DFT results

H<sub>4</sub>FeO<sub>2</sub>Br<sub>2</sub> (space group C2/m), UUDD spin arrangement
functional: MVS
maximum spin magnetic moment on a single atom: 3.636 μB

V<sub>2</sub>Ni<sub>2</sub>O<sub>7</sub> (space group C2/c)
functional: HSE06
remark: not the ground state
maximum spin magnetic moment on a single atom: 1.732 μB

CuMnGaS3 (space group P1), spins parallel
functional: HSE06
maximum spin magnetic moment on a single atom: 4.412 μB

SnCoAg<sub>2</sub>S<sub>4</sub> (space group I-4), -1% (001) biaxial strain
functional: HSEsol
maximum spin magnetic moment on a single atom: 2.502 μB

V<sub>3</sub>MgO<sub>8</sub> (space group C2/m)
functional: r2SCAN
maximum spin magnetic moment on a single atom: 0.906 μB

VTiNa<sub>4</sub>F<sub>10</sub> (space group C2/m)
functional: r2SCAN
maximum spin magnetic moment on a single atom: 2.192 μB

HfCrNaTe<sub>4</sub> (space group Cm), ferromagnetic (010) planes stacked antiferromagnetically
functional: r2SCAN
maximum spin magnetic moment on a single atom: 3.295 μB
energy relative to the FM-initialized state: -0.24 meV per Cr atom

VMgO<sub>2</sub> (space group C2/m)
functional: PBEsol
remark: doubtful: differences from other cells or methods may come from unequal k-meshes, smearings or other settings
maximum spin magnetic moment on a single atom: 1.955 μB

MnTlF<sub>3</sub> (space group Pm-3m), -1% strain applied along the [001] axis
functional: PBEsol
maximum spin magnetic moment on a single atom: 4.475 μB
magneto-crystalline anisotropy energy per atom (positive values indicate an easy axis): 0.001 meV per atom
K<sub>MCA</sub> (> 0 for an easy axis): 0.010 MJ/m³
m<sub>L</sub> (most magnetic element): -0.001 μB
E<sub>strained</sub> − E<sub>unstrained</sub>: 0.508 meV per atom
applied uniaxial stress (σ > 0 for tension): -0.872 GPa
observed: unstrained MnTlF3 (cubic perovskite, Pm-3m): ordered moment 4.9 μB (for Mn, 4.2 K, neutron diffraction)

V<sub>2</sub>Mn<sub>2</sub>O<sub>7</sub> (space group C2/c)
functional: r2SCAN
maximum spin magnetic moment on a single atom: 4.105 μB
observed: V2Mn2O7 (alpha, triclinic, P-1): ordered moment 5.19 μB (single crystal, for Mn, 4 K, single-crystal neutron diffraction refinement)

Al<sub>3</sub>CrCd<sub>2</sub>O<sub>8</sub> (space group R-3m), applied [11-20]–[0001] shear of +3.38%
functional: PBEsol+SOC
maximum spin magnetic moment on a single atom: 2.820 μB
maximum absolute m<sub>orb</sub> over all atomic sites: 0.025 μB

CrLiTe<sub>2</sub> (space group P-3m1)
functional: TPSS
maximum spin magnetic moment on a single atom: 3.109 μB
observed: ordered moment 3.09 μB (for Cr, 1.8 K, neutron powder diffraction)

MnAs<sub>2</sub>O<sub>6</sub> (space group P-31m), spin spiral with a rotation angle of 120°
functional: WC
maximum spin magnetic moment on a single atom: 4.505 μB
energy difference ΔE with respect to the FM-initialised solution: -18.21 meV per Mn atom

CuFeAg<sub>2</sub>P<sub>2</sub>O<sub>8</sub> (space group P-4), +1.5% strain applied along the [001] axis
functional: optPBE-vdW
maximum spin magnetic moment on a single atom: 3.686 μB

RuTi<sub>3</sub> (space group Fm-3m)
functional: HSE06
remark: doubtful
maximum spin magnetic moment on a single atom: 1.375 μB

GdF<sub>3</sub> (space group P6<sub>3</sub>/m)
functional: OFR2
maximum spin magnetic moment on a single atom: 6.664 μB

Mg2FePN4 (space group Fmm2)
functional: HSE06
maximum spin magnetic moment on a single atom: 3.879 μB

SnVHfS<sub>6</sub> (space group P3m1), ferromagnetic (10-10) planes stacked antiferromagnetically
functional: HSE06+D3(BJ)
maximum spin magnetic moment on a single atom: 1.074 μB

MnRbSb (space group P4/nmm)
functional: rev-vdW-DF2+SOC
maximum spin magnetic moment on a single atom: 3.777 μB
maximum absolute m<sub>orb</sub> over all atomic sites: 0.049 μB
observed: ordered moment 4.22 μB (powder, for Mn, 9.9 K, neutron diffraction)

MnHgNa<sub>2</sub>Cl<sub>6</sub> (space group R3)
functional: rMS-RPBEl
maximum spin magnetic moment on a single atom: 4.532 μB

V<sub>3</sub>Pb<sub>2</sub>O<sub>8</sub> (space group C2/m)
functional: HSE06
maximum spin magnetic moment on a single atom: 1.029 μB

FeBr<sub>3</sub> (space group R-3), at 0.5 GPa
functional: mBEEF
maximum spin magnetic moment on a single atom: 3.901 μB
observed: FeBr3 (R-3) at ambient pressure: ordered moment 4.9 μB (single crystal, for Fe, 4.8 K, single-crystal neutron diffraction)

Co<sub>2</sub>MnB<sub>4</sub> (space group Immm), AFM ↑↓↑↓
functional: rMS-RPBEl
maximum spin magnetic moment on a single atom: 1.741 μB

NiHgC<sub>4</sub>N<sub>4</sub>S<sub>4</sub> (space group I-4)
functional: MS-B86bl
maximum spin magnetic moment on a single atom: 1.620 μB

Sn<sub>3</sub>ZnPt<sub>4</sub>Ce<sub>2</sub> (space group P-4m2)
functional: PBEsol
maximum spin magnetic moment on a single atom: 0.684 μB
N(E) within ~0.2 eV of E<sub>F</sub>: 2.260 states/eV per atom
spin polarisation of the electronic states near the Fermi level: 68.43 %

CuGdSTe (space group R-3m), -0.5% strain applied along the [0001] axis
functional: HSE06
maximum spin magnetic moment on a single atom: 6.871 μB

Fe<sub>2</sub>Sr<sub>2</sub>NaN<sub>3</sub> (space group C2/c)
functional: mTASK
maximum spin magnetic moment on a single atom: 2.996 μB

MnLiNaS<sub>2</sub> (space group Cm)
functional: B3PW91
maximum spin magnetic moment on a single atom: 4.372 μB

CoMg<sub>2</sub>As<sub>2</sub>O<sub>8</sub> (space group P-1)
functional: HSE06
maximum spin magnetic moment on a single atom: 2.718 μB

gamma-MnS (space group P6<sub>3</sub>mc), at 3 GPa
functional: mBEEF
remark: not the ground state
maximum spin magnetic moment on a single atom: 4.471 μB
observed: MnS (wurtzite, P63mc) at ambient pressure: ordered moment 5 μB (for Mn)

rosiaite-type NiSb<sub>2</sub>O<sub>6</sub>, at 6 GPa
functional: HSE06
maximum spin magnetic moment on a single atom: 1.769 μB
observed: NiSb2O6 (P42/mnm) at ambient pressure: ordered moment 1.6 μB (for Ni, 1.5 K, neutron powder diffraction)

ZrMnLiS<sub>4</sub> (space group Imma)
functional: r2SCAN
maximum spin magnetic moment on a single atom: 3.885 μB